crystal; space group; case; theory; remark; V/N [Å3/atom]; observed
FrK₂I₂Cl; Cm, #8; -; TM; -; 43; -
InGaPAs; Pmm2, #25; -; r2SCAN meta-GGA; -; 24; -
Cd3HgZn2Te6; P3m1; -; HSE06 hybrid DFT; -; 33; -
CsPbBr₃ (cesium lead bromide); Cmcm, #63; +2.4% (010) biaxial strain; DFT (PBEsol); -; 37; unstrained CsPbBr3 (Pnma): volume = 39.83 Å³/atom (diffraction)
B2 AuMg; -; -; AM05+SOC; -; 17; volume = 17.31 Å³/atom (diffraction)
Ta₄Pd; I4/mmm, #139; -; HSE12s; -; 17; -
cubic zirconium trialuminide; -; under 6 GPa pressure; r2SCAN+SOC; -; 16; ZrAl3 (I4/mmm) at ambient pressure: volume = 17.26 Å³/atom (diffraction)
KSc₂NbO₆; C2/m, #12; -; r2SCAN+rVV10+SOC; -; 12; -
CaSnSe3; Pnma; -; DFT (PBEsol); -; 25; -
ordered Mg₀.₅Hg₀.₅S; R3̄m, #166; under 2 GPa pressure; vdW-DF-C09; -; 23; -
SrAuIn₂Ge; I4mm, #107; -; rVV10; -; 26; -
Zr2MgAl; Cmmm; -; PET-OMAD-S (machine-learned potential); -; 20; -
Sc₂InSb; R3̄m, #166; -; HSE06 hybrid DFT; -; 26; -
Ba₂LuFeO₆; Fm3̄m, #225; -; HSE06 hybrid DFT; not the ground state; 13; -
TiRuAl; P6̄2m, #189; -; MACE-MPA-0 (machine-learned potential); -; 15; -
Si₄Ge₂SnC; Cm, #8; -; GFN1-xTB (tight binding); -; 21; -